Computed values

RbAlSbH (space group R3m) by HSE06 => V/N 27.6 A^3/atom
Hg2Al7InSb8Te2 (space group Pm) by PBEsol => V/N 30.7 A^3/atom
NaLiTa2S4 (space group P-3m1) by r2SCAN+D3(BJ)-ATM => V/N 16.4 A^3/atom
2H-tin disulfide (space group P-3m1) by HSE06+D3 => V/N 23.4 A^3/atom
K2Fe2AlGaH12 (space group C2) by PBEsol => V/N 10.3 A^3/atom
NiCuTe (space group P4/nmm) by r2SCAN+rVV10 => V/N 15.7 A^3/atom
Mg2ZnHgSe4 (space group Cm) by r²SCAN => V/N 26.1 A^3/atom
Li4V4Os4Sn3Pb (space group P-43m) by PET-MAD-S 1.6+D3(BJ) (machine-learned potential) => V/N 14.8 A^3/atom
ZrSiTe (zirconium silicon telluride) (space group P4/nmm) by SevenNet-l3i5+D3(BJ) (machine-learned potential) (remark: doubtful: it relaxed to a cell whose proportions differ from the given one's by over 8%) => V/N 20.3 A^3/atom [experiment: volume = 21.66 Å³/atom (295 K, diffraction)]
Ta2V3Re6Si (space group Amm2) by r²SCAN => V/N 14.6 A^3/atom
HfTi11N16 (space group Pm) by r²SCAN => V/N 10.1 A^3/atom
NaLi2Lu3Rh3Sb3 (space group Imm2) by PBEsol => V/N 17.5 A^3/atom
HfTiN2 (space group C2/m) by r²SCAN => V/N 10.6 A^3/atom
Cs4Zn3CdAs4 (space group I-42m) by PBEsol => V/N 28.4 A^3/atom
In8Al4P6SbAs5 (space group Cm) by PET-OMat-S (machine-learned potential) => V/N 26.4 A^3/atom
Ba2In (space group Pnma) by r²SCAN => V/N 44.2 A^3/atom
Mn5Ge3 (space group Im-3m) by PBEsol => V/N 11.6 A^3/atom
YTaSe4 (space group C2/c) by r²SCAN => V/N 25.0 A^3/atom
NiAu (space group P4/nmm) by r²SCAN => V/N 14.1 A^3/atom
CdHgSe2 (space group Cm) by SevenNet-0 (machine-learned potential) => V/N 30.5 A^3/atom
La4AgAu3Si4 (space group Imm2) by r²SCAN => V/N 23.5 A^3/atom
Mg8Ru4Al3In (space group Imm2) by PET-OMat-S (machine-learned potential) => V/N 18.3 A^3/atom
SrAu2SnS4 (space group I222) by r²SCAN => V/N 25.8 A^3/atom
Pt5Se2S2 (space group Pc) by PET-MAD-S 1.6 (machine-learned potential) => V/N 17.9 A^3/atom
ScSb3Se4Te2 (space group Pm) by rVV10 => V/N 29.2 A^3/atom
Ti5Mn4Ru (space group P4/mmm) by r²SCAN (remark: doubtful) => V/N 13.9 A^3/atom
Fe2AsPSe2 (space group P2_1) by MACE-MPA-0 (machine-learned potential) => V/N 15.1 A^3/atom
Sc4Zr5 (space group I4/mmm) by PBEsol => V/N 22.6 A^3/atom
Mg2Hg4Se5S (space group P1) by r2SCAN+rVV10+SOC => V/N 27.2 A^3/atom
MgZnO2 (space group I4_1/amd) by r²SCAN => V/N 9.5 A^3/atom
Co4InO8 (space group F-43m) by PBEsol => V/N 10.4 A^3/atom
Zr2MoGe2 (space group P4/mbm) by PBEsol => V/N 17.4 A^3/atom